DFT results

HSE06 run on Na2Al2As3 in P2_1/c finished: V/N = 22.8 Å^3/atom; vs expt.: volume 22.70 Å³/atom (diffraction)
PBEsol run on hafnium(III) nitride in P-62m finished: V/N = 12.5 Å^3/atom; vs expt.: HfN (Fm-3m): volume 11.53 Å³/atom (diffraction)
HSE06 run on CdAl4Sb4S in R3m finished: V/N = 28.6 Å^3/atom
PET-OMat-S (machine-learned potential) run on CaCo2Sn2 in I4/mmm finished: V/N = 20.4 Å^3/atom